{"compound": "Ba3P6O6N8", "space_group": "P-3", "method": "r2SCAN+rVV10", "volume [Å³ per atom]": 12.9, "experimental value": "volume = 13.03 Å³/atom (297 K, diffraction)"}
{"compound": "Zn2GaO2N", "space_group": "Cmc2_1", "method": "r2SCAN+rVV10", "volume [Å³ per atom]": 11.6}
{"compound": "CdZn4Te4S", "space_group": "Imm2", "method": "r2SCAN+rVV10", "volume [Å³ per atom]": 27.4}
{"compound": "BaUSi2O8", "space_group": "Cmcm", "method": "r2SCAN+rVV10", "volume [Å³ per atom]": 14.7}
{"compound": "Yb2Te5O13", "space_group": "P-1", "method": "r2SCAN+D4", "volume [Å³ per atom]": 14.9, "experimental value": "volume = 15.00 Å³/atom (diffraction)"}
{"compound": "La7Cu16FeO32", "space_group": "C2", "method": "HSE06", "volume [Å³ per atom]": 11.7}
{"compound": "FeVTe2", "space_group": "Pmna", "method": "r2SCAN+rVV10", "volume [Å³ per atom]": 23.7}
{"compound": "digallium tritelluride (Ga2Te3)", "space_group": "Imm2", "method": "r2SCAN+rVV10", "volume [Å³ per atom]": 31.3}
{"compound": "TiTc2Sb", "space_group": "Fm-3m", "method": "r2SCAN+rVV10", "volume [Å³ per atom]": 15.5}
{"compound": "Ni3Te2", "space_group": "P2_1/m", "method": "r2SCAN", "volume [Å³ per atom]": 17.3, "experimental value": "volume = 17.41 Å³/atom (diffraction)"}
{"compound": "InTeS2", "space_group": "R-3m", "method": "r2SCAN+rVV10", "volume [Å³ per atom]": 25.2}
{"compound": "V40Si24O", "space_group": "C2/m", "system": "no spin", "method": "r2SCAN", "volume [Å³ per atom]": 12.7}